hybrid DFT (HSE06) predicts that Cs2RuH5 in Cm has a calculated lowest direct bandgap of 2.48 eV.
r²SCAN+rVV10 predicts that BaSi₃P₂S₄ in P1 has a calculated lowest direct bandgap of 1.69 eV.
hybrid DFT (HSE06) gives alpha-CuInSe₂ a calculated lowest direct bandgap of 0.78 eV. As measured, it has a band gap of 1.04 eV (298 K).
hybrid DFT (HSE06) gives Cs3OCl in Cmcm a calculated lowest direct bandgap of 2.27 eV.
hybrid DFT (HSE06) gives Ca₂(CN₂)I₂ in C2/m a calculated lowest direct bandgap of 4.99 eV.
hybrid DFT (HSE06) gives ScPaF8 in Pm-3m a calculated lowest direct bandgap of 5.89 eV.
DFT (r2SCAN) gives CaGeO₃ in I4/mcm a calculated lowest direct bandgap of 2.50 eV.
hybrid DFT (HSE06) gives KHAs₂O₆ in C2 a calculated lowest direct bandgap of 5.30 eV and a D_calc of 2.48 g cm⁻³.
hybrid DFT (HSE06) predicts that LuYSc₂O₆ in Pmn2₁ has a calculated lowest direct bandgap of 6.41 eV.
r²SCANh gives TaBO₄ in I4₁/a a calculated lowest direct bandgap of 4.64 eV, a D_calc of 8.78 g cm⁻³ and an E_hull (compound itself excluded from the hull) of 211 meV/atom. In the lab, TaBO4 (behierite, I41/amd) shows a density of 7.86 g/cm³.
hybrid DFT (HSE06) predicts that K2Ba2OTe2 in I4/mmm has a calculated lowest direct bandgap of 2.87 eV, a D_calc of 4.34 g cm⁻³ and an E_hull (compound itself excluded from the hull) of 100 meV/atom.
DFT (PBE) predicts that Cs₂BaEuI₆ in P31c has a calculated lowest direct bandgap of 1.24 eV.
hybrid DFT (HSE06) gives Tl₂BiF₅ in P2₁/m a calculated lowest direct bandgap of 4.49 eV.
DFT (r2SCAN) gives K₂RhF₄ in I4/mmm a calculated lowest direct bandgap of 1.09 eV.
DFT (PBE) predicts that c-BN has a calculated lowest direct bandgap of 8.79 eV. Experimentally, BN (hexagonal (h-BN), P63/mmc) has a smallest direct gap of 6.45 eV (film, doped, 300 K, photocurrent excitation spectroscopy).
r²SCANh predicts that LiAuCl₂ in R3̄m has a calculated lowest direct bandgap of 4.44 eV and a D_calc of 5.31 g cm⁻³.
hybrid DFT (HSE06) predicts that AgGaCl₄ in Cmcm has a calculated lowest direct bandgap of 4.07 eV.
hybrid DFT (HSE06) predicts that Ba₃ZnS₄ in P2₁/m has a calculated lowest direct bandgap of 2.95 eV.
r²SCAN+U predicts that PbMnF6 in Fm-3m has a calculated lowest direct bandgap of 0.16 eV.
hybrid DFT (HSE06) gives LiAlS₂ in P4₁2₁2 a calculated lowest direct bandgap of 4.99 eV.
hybrid DFT (HSE06) gives Tl₄SnSe₂S₂ in P1̄ a calculated lowest direct bandgap of 1.91 eV.
hybrid DFT (HSE06) predicts that CsAlCl₄ in P4/n has a calculated lowest direct bandgap of 7.04 eV.
r²SCAN+rVV10 predicts that RuBr₂Cl₂ in Cmmm has a calculated lowest direct bandgap of 0.75 eV.
hybrid DFT (HSE06) predicts that MnO2 in R-3m has a calculated lowest direct bandgap of 3.93 eV. Experiment gives MnO2 (pyrolusite, P42/mnm) a band gap of 0.25 eV.
r²SCANh predicts that LiMnO2 in Pmmn has a calculated lowest direct bandgap of 2.86 eV and a D_calc of 4.29 g cm⁻³. Experiment gives it a density of 4.2 g/cm³ (orthorhombic).
hybrid DFT (HSE06) predicts that NaBa₂VO₄(O₂) in I4/mcm has a calculated lowest direct bandgap of 3.68 eV.
DFT (PBE) gives MgHfO₃ in R3c a calculated lowest direct bandgap of 5.11 eV.
hybrid DFT (HSE06) gives CaYSnN₃ in P3m1 a calculated lowest direct bandgap of 2.78 eV.
PBE0 predicts that CO2 in Cmce has a calculated lowest direct bandgap of 9.33 eV, a D_calc of 1.35 g cm⁻³ and an E_hull (compound itself excluded from the hull) of 5 meV/atom. In experiments on CO2 (dry ice, Pa-3), the density is 1560 kg/m³.
hybrid DFT (HSE06) predicts that Sr₃Tm₂O₆ in R3̄c (remark: 4f levels left out) has a calculated lowest direct bandgap of 5.23 eV.
hybrid DFT (HSE06) predicts that Sr2PCl in C2/m has a calculated lowest direct bandgap of 2.11 eV.
r²SCAN+rVV10 gives antiperovskite Ca₃SbN a calculated lowest direct bandgap of 0.70 eV.